DFT results

Compound & Symmetry & Case & measured & Functional & Remark & Result \\
\hline
cubic magnesium peroxide & - & -3% biaxial strain in the (001) plane, other dimensions held & MgO2 (Pa-3): optical gap 4.41 eV (nanostructure, UV-Vis absorption) & GW (G0W0 from HSE06) & - & computed minimum direct band gap 8.803 eV \\
N5 Ta1 W4 & P-6m2 & - & - & HSE & - & ΔH$_f$ -0.25 eV/atom \\
BaNi4O8 & R-3m & - & - & GGA-PBEsol & - & magnetic moment 0.15 μB per atom \\
ordered SnW$_{0.5}$Mo$_{0.5}$S$_4$ & P3m1 & - & - & r2SCAN+rVV10 & - & volume per atom 20.3 Å³/atom \\
Ag4 In1 Sn1 & P4/mmm & - & - & HSE & - & volume per atom 19.8 Å³/atom \\
ordered Cd$_{0.8}$Zn$_{0.2}$S$_{0.8}$Te$_{0.2}$ & I-4m2 & - & - & r²SCAN & - & lattice constant a 4.184 Å; lattice parameter c 29.53 Å; mass per unit volume 4.952 g cm⁻³; avg. NN distance r$_{NN}$ 2.528 Å \\
ordered Sr$_{0.5}$Ca$_{1.5}$NBr & Pm & - & - & GGA-PBEsol & - & ΔH$_f$ -1.52 eV/atom \\
tricopper silicide & Pm-3m & - & - & optB88-vdW & without LO-TO splitting & highest-frequency Γ mode without LO–TO splitting 252 cm-1 \\
Ca1 K2 O4 Pb1 & P2/m & - & - & GW (G0W0 from r2SCAN) & - & computed minimum direct band gap 2.803 eV \\
Ag2CdSiSeTe3 & Cm & - & - & r²SCAN & - & wavenumber of the lowest-lying optical phonon at the Brillouin zone centre (negative if imaginary) 27.73 cm-1 \\
Nb4 Ru1 & I4/m & - & - & PET-MAD-S 1.6 (machine-learned potential) & - & incompressibility 143 GPa \\
Hf3FeAl4 & P4/mmm & - & - & r²SCAN & without LO-TO splitting & highest-frequency Γ mode without LO–TO splitting 412 cm-1 \\